ordered W0.25Mo0.75Se2 in #25 by rev-vdW-DF2 => cell volume per atom 21.0 A^3/atom
Na2Li2TaNb3O12 in R3 by MACE-MPA-0 (machine-learned potential) => cell volume per atom 11.9 A^3/atom
hcp Hf in #194 by DFT (PBE) => cell volume per atom 22.4 A^3/atom; vs observed: volume 22.38 Å³/atom (diffraction)
O3-NaTiO2 in #166 by DFT (PBE) => cell volume per atom 10.8 A^3/atom